Computed values

| Formula | Space group | System | Functional | Result | measured |
|---|---|---|---|---|---|
| Ca1 O6 Sr1 Zr2 | I-42m | -2% strain applied along the [001] axis | SevenNet-l3i5 (machine-learned potential) | V/N 13.9 Å³/atom | - |
| Ta2O5 (tantala) | C2/m | - | PBE | calculated direct band gap 3.404 eV | Ta2O5 (Amm2): band gap = 4.0 eV (powder, diffuse reflectance) |